{"compound": "Ga2InN3", "space_group": "#156", "system": "germanium incorporated on the gallium sublattice (site 4 of 4), 25% Ge doping", "method": "WC", "remark": "doubtful", "total spin moment m_s of the cell [μ_B]": 0.007, "maximum spin magnetic moment on a single atom [μ_B]": 0.001}
{"compound": "FeNiSi4", "space_group": "#166", "method": "WC", "density of states N(E) averaged over approximately E_F ± 0.2 eV [states/eV per atom]": 0.429}
{"compound": "manganosite (MnO)", "experiment": "volume = 10.98 Å³/atom (diffraction)", "method": "PET-OMat-S (machine-learned potential)", "remark": "not the ground state", "mean atomic volume [Å³/atom]": 12}
{"compound": "S2Se4Sn3", "space_group": "#12", "system": "nanosheet, 2-layer-thick film", "method": "HSE06@PBE", "calculated bandgap energy [eV]": 1.5}
{"compound": "Al2N5Sc3", "space_group": "#166", "method": "DFT (PBE)", "length of lattice vector a [angstrom]": 3.086, "lattice constant c [angstrom]": 37.49}
{"compound": "PtNiSi2", "space_group": "Pmc21", "system": "(010) surface, 17.3 Å film", "method": "DFT (PBE)", "density of states N(E) averaged over approximately E_F ± 0.2 eV [states/eV per atom]": 0.427}
{"compound": "GeO8SiZr2", "space_group": "#82", "system": "neutral oxygen vacancy (next to 1 Ge), 24-atom simulation cell, with respect to the elemental phases", "method": "RPBE", "remark": "doubtful: it includes the strain energy of another functional's geometry", "formation enthalpy [eV]": 2.9}
{"compound": "wurtzite ZnS", "space_group": "P63mc", "system": "(10-10) surface, 13.3 Å film", "experiment": "ZnS (phase not stated): ionisation energy = 7.5 eV", "method": "HSE06@PBE", "ionization potential (IP) [eV]": 6.8}
{"compound": "Sb4S3Te3", "space_group": "Cm", "system": "sheet, 1 layer", "method": "HSE06@PBE", "calculated minimum direct energy gap [eV]": 1.296}
{"compound": "zinc-blende GaAs", "space_group": "F-43m", "experiment": "formation enthalpy = -17 kcal/mol (298 K)", "method": "PET-MAD-S 1.6 (machine-learned potential)", "ΔE_f [eV/atom]": -0.4}
{"compound": "N2VW", "space_group": "#44", "method": "PET-OMAD-S (machine-learned potential)", "wavenumber of the lowest-lying optical phonon at the Brillouin zone centre (negative if imaginary) [1/cm]": 261.0}
{"compound": "MgAg2", "space_group": "Fd-3m", "method": "LDA (VWN)", "density of states N(E) averaged over approximately E_F ± 0.4 eV [states/eV per atom]": 0.393}
{"compound": "Bi2CaMg2", "space_group": "#164", "experiment": "volume = 29.57 Å³/atom (173 K, diffraction)", "method": "PET-MAD-S 1.6 (machine-learned potential)", "mean atomic volume [Å³/atom]": 30}
{"compound": "Al4As3Ga4P5", "space_group": "#8", "system": "tin incorporated on the phosphorus sublattice (site 2 of 5), 1 out of 10", "method": "LAK", "remark": "doubtful: the moment doesn't fit the electron count, so bands are partly filled on this k-mesh", "total spin moment m_s of the cell [μ_B]": 0.778, "maximum spin magnetic moment on a single atom [μ_B]": 0.315}
{"compound": "HfSSe", "space_group": "#10", "method": "PBE+D3(BJ)", "density [g cm⁻³]": 6.951, "mean nearest-neighbour (NN) spacing [angstrom]": 2.584, "average distance d_avg from S to the 3 nearest atoms [angstrom]": 2.547, "average distance d_avg from Se to the 3 nearest atoms [angstrom]": 2.664}
{"compound": "V2RuCoGe2", "space_group": "Pmn21", "method": "r2SCAN meta-GGA", "density of states N(E) averaged over approximately E_F ± 0.4 eV [states/eV per atom]": 0.874}